Simulation summary

Task: estimate the GGA-PBEsol result for Ta5V5Ru2 [Pmma] (2 + 2 superlattice).
Answer: formation energy from the elements -0.1 eV atom⁻¹

Task: estimate the PET-OMAD-S (machine-learned potential) result for ordered Ta2.5Nb2.5Ru [P2/m] (1/1 superlattice).
Answer: formation energy from the elements -0.2 eV atom⁻¹

Q: What does DFT-LDA give for L12 AgPt3 [Pm-3m] (remark: doubtful: it includes the strain energy of another functional's geometry)?
A: The formation energy from the elements is 0.1 eV atom⁻¹.

Q: What does r2SCAN+rVV10 give for BiSnSe3 [P21/m]?
A: The formation energy from the elements is -0.4 eV atom⁻¹.

Q: What does r2SCAN+D3(BJ) give for ordered In0.25Al0.5Ga0.25P0.5Sb0.5 [P1] (remark: doubtful: it includes the strain energy of another functional's geometry)?
A: The formation energy from the elements is -0.4 eV atom⁻¹.

Q: What does GGA-PBEsol give for Cd2Zn2Ca2Ba [R-3m]?
A: The formation energy from the elements is -0.2 eV atom⁻¹.

Q: What does GGA-PBEsol give for Ba3GeO [Pm-3m]?
A: The formation energy from the elements is -1.4 eV atom⁻¹.

Q: What does PET-OMat-S (machine-learned potential) give for CrFe2Co [I-4m2]?
A: The formation energy from the elements is 0.0 eV atom⁻¹.

Task: estimate the MACE-MPA-0 (machine-learned potential) result for CuSbTe2 [R-3m].
Answer: formation energy from the elements 0.1 eV atom⁻¹

Q: What does GGA-PBEsol give for Ru2SiGe [R-3m] (4 + 4 superlattice)?
A: The formation energy from the elements is -0.5 eV atom⁻¹.

Q: What does r2SCAN meta-GGA give for D022 Al3Ta?
A: The formation energy from the elements is -0.4 eV atom⁻¹.
Experimentally, it has a formation enthalpy of -26.1 kcal/mol (298 K).

Task: estimate the HSE06 hybrid DFT result for Pt2CoMn [P4/mmm] (remark: not the ground state; doubtful: it includes the strain energy of another functional's geometry).
Answer: formation energy from the elements -0.6 eV atom⁻¹

Task: estimate the GGA-PBEsol result for Ir2CoMo [P4/mmm].
Answer: formation energy from the elements -0.2 eV atom⁻¹

Task: estimate the SCAN result for AgHf [P4/nmm] (remark: doubtful: it includes the strain energy of another functional's geometry).
Answer: formation energy from the elements -0.1 eV atom⁻¹

Task: estimate the MS2 result for CoIrGe [P4/nmm] (remark: doubtful: it includes the strain energy of another functional's geometry).
Answer: formation energy from the elements -0.1 eV atom⁻¹

Task: estimate the GGA-PBEsol result for SnGaLa6Mg4 [Cmmm] (1/1 superlattice).
Answer: formation energy from the elements -0.3 eV atom⁻¹

Q: What does GGA-PBEsol give for Ru2BC [P-6m2] (1/1 superlattice)?
A: The formation energy from the elements is 0.0 eV atom⁻¹.

Q: What does GGA-PBEsol give for CsRbCd2SbBi [Pma2] (2/2 superlattice)?
A: The formation energy from the elements is -0.4 eV atom⁻¹.

Q: What does DFT-LDA give for Al2PtIr [Fm-3m] (1/1 superlattice) (remark: doubtful: it includes the strain energy of another functional's geometry)?
A: The formation energy from the elements is -0.9 eV atom⁻¹.

Q: What does r2SCAN meta-GGA give for TaBiO4 [I41/amd]?
A: The formation energy from the elements is -2.3 eV atom⁻¹.

Task: estimate the DFT-LDA result for SnPt2Co2U [Imm2] (1/1 superlattice) (remark: doubtful: it includes the strain energy of another functional's geometry).
Answer: formation energy from the elements -0.3 eV atom⁻¹

Q: What does r2SCAN meta-GGA give for RuCoCuGa [P4mm]?
A: The formation energy from the elements is 0.1 eV atom⁻¹.

Q: What does GGA-PBEsol give for Heusler SnCo2Ti [Fm-3m]?
A: The formation energy from the elements is -0.4 eV atom⁻¹.
In the lab, SnCo2Ti (Fm-3m) shows a formation enthalpy of -154 kJ/mol (powder, 298 K, high-temperature direct synthesis calorimetry).

Q: What does DFT-LDA give for YNi2B2C [I4/mmm] (remark: doubtful: it includes the strain energy of another functional's geometry)?
A: The formation energy from the elements is -0.6 eV atom⁻¹.